Calculated properties

We ran r²SCAN+D3(BJ) on PbF₄ (I4/mmm) (pressure: 8 GPa) and found that its volume is 12.5 Å3/atom. In experiments on PbF4 (I4/mmm) at ambient pressure, the volume is 14.48 Å³/atom (diffraction). When Fe₂Mn (P3̄m1) is calculated with PET-OMat-S (machine-learned potential), the volume is 11.0 Å3/atom.